At the r2SCAN level, ordered RhSi₀.₅Ge₀.₅ (P2₁/c, #14) (2 + 2 superlattice) shows a heat of formation of -0.71 eV per atom. At the MACE-MPA-0 (machine-learned potential) level, NbYO₄ (I4̄m2, #119) shows a heat of formation of -3.17 eV per atom. At the HSE06@PBE level, RbLaZr2O6 (Amm2) shows a theoretical Eg of 5.16 eV. According to PBE+D3(BJ), a sheet of ZrSSe (two layers, turned 180°, S over Zr) (remark: doubtful) has an electron affinity χ of 5.27 eV. At the optB86b-vdW level, a sheet of InSe (two layers, parallel, Se over Se) shows a theoretical lowest direct band-gap energy E_dir of 1.210 eV. At the r2SCAN level, Cd4TeSSe2 (P3m1) (1 + 1 superlattice) shows a heat of formation of -0.69 eV per atom. According to PBE+D3, Ga₂InAsSb₂ (P3m1, #156) has a theoretical Eg of 0.00 eV. At the PBEsol level, MnInO₃ (P6₃/mmc, #194) (remark: not the ground state) shows an a-axis lattice constant of 3.366 Å, a c of 11.75 Å, a mass per unit volume of 6.273 g/cm³, an average nearest-neighbor distance of 1.980 Å and a mean separation ⟨d⟩ between manganese and its 5 closest neighbors of 1.935 Å. At the rSCAN level, ordered TaAs₀.₅P₀.₅ (Imm2, #44) shows a N(E) within ~0.4 eV of EF of 0.178 states/eV per atom. At the rev-vdW-DF2 level, a sheet of WS₂ (two layers, parallel, S over S) shows an electron affinity χ of 3.98 eV. At the LDA level, a sheet of TiTe2 (two layers, turned 180°, Te over a deeper Te) shows a N(E) within ~0.2 eV of EF of 0.497 states/eV per atom and a bilayer binding energy of 0.264 J m-2. According to LDA, CoRhRuTa (Pmmm, #47) has a N(E) within ~0.4 eV of EF of 0.912 states/eV per atom. At the PBEsol level, Zn₂CdMgO₄ (P3m1, #156) (1 + 1 superlattice) shows a directionally averaged hole effective mass (harmonic mean) of 0.480 mₑ. At the r2SCAN level, WZrC (P3m1, #156) shows a N(E) within ~0.4 eV of EF of 0.455 states/eV per atom. At the PET-MAD-S 1.6+D3(BJ) (machine-learned potential) level, ordered Cs₀.₅Rb₀.₅Br (P4/mmm, #123) (4 + 4 superlattice) shows a volume of 36.8 Å³ per atom. According to LDA, GaP has a theoretical Vickers hardness (Hv, empirical model) of 8.014 GPa, a longitudinal sound velocity vl (polycrystalline) of 6.256 km/s, a transverse sound velocity vt of the polycrystalline aggregate of 3.569 km/s and a Debye temperature from elastic constants of 434.6 K. In experiments on GaP (F-43m), the Knoop hardness is 945 kgf/mm², or 9.27 GPa (zincblende), the longitudinal speed of sound is 6.32 km/s (298 K), the transverse speed of sound is 3.75 km/s and the Debye temperature is 445 K (cubic, 300 K). According to PBE+SOC, Nb₆InMg (Pm3̄, #200) (1 + 1 superlattice) (remark: doubtful: the average over energy may be far from the value at the Fermi level itself, and can even change the other way) has a N(E) within ~0.4 eV of EF of 1.345 states/eV per atom. At the revPBE level, zincblende AlP (F4̄3m, #216) shows a theoretical Eg of 1.72 eV. Experimentally, AlP (F-43m) has a band gap of 2.42 eV (zincblende, 300 K, indirect). At the r2SCAN level, AlGaN2 (P-4m2) (3 + 3 superlattice) shows a directionally averaged hole effective mass (harmonic mean) of 0.651 mₑ. At the PBE+D3 level, a sheet of Al₂CuS₄ (two layers, parallel, S over a deeper S) shows a N(E) within ~0.2 eV of EF of 0.303 states/eV per atom and a bilayer binding energy of 0.769 J m-2. At the r2SCAN+rVV10 level, SnGe3S2Te2 (Pm) shows a directionally averaged hole effective mass (harmonic mean) of 0.779 mₑ. According to r2SCAN+D3(BJ), a sheet of CoO₂ (two layers, parallel, O over Co) has a magnetization M of 0.33 Bohr magnetons per atom. According to PBE, matlockite-type BaFI (P4/nmm, #129) has an ε(0) of 10.4. In the lab, it shows a static permittivity of 8.8. At the LDA level, SnTiO₄ (P4̄2₁m, #113) (2 + 2 superlattice) shows a volume of 10.9 Å³ per atom. According to PBEsol, ZrHfCN (P3m1, #156) (1 + 1 superlattice) (remark: doubtful: it includes the strain energy of another functional's geometry) has a heat of formation of -1.33 eV per atom. According to SevenNet-0 (machine-learned potential), Hf₂SrBaO₆ (Fm3̄m, #225) has a heat of formation of -3.41 eV per atom. At the EAM (force field) level, PdCuAu (P2/m, #10) (1 + 1 superlattice) (remark: doubtful: it relaxed to a cell whose proportions differ from the given one's by over 8%) shows a compression modulus of 160 GPa. According to MACE-MPA-0 (machine-learned potential), ordered Cs₀.₅Na₀.₅Au (P4/mmm, #123) has a heat of formation of -0.26 eV per atom. According to PBEsol, ZrPtGe (F-43m) has a heat of formation of -1.03 eV per atom. According to PBEsol, RuTiLaKO₆ (P4mm, #99) (1 + 1 superlattice) has a mass per unit volume of 5.948 g/cm³, an average nearest-neighbor distance of 2.067 Å, an a-axis lattice constant of 3.867 Å, a c of 7.897 Å, a mean separation ⟨d⟩ between ruthenium and its 6 closest neighbors of 1.957 Å and a mean separation ⟨d⟩ between titanium and its 6 closest neighbors of 1.956 Å. According to r2SCAN, Hf₂CN (R3̄m, #166) has a N(E) within ~0.4 eV of EF of 0.224 states/eV per atom. At the PBE+D3(BJ) level, a sheet of MoSeTe shows a heat of formation of -0.33 eV per atom.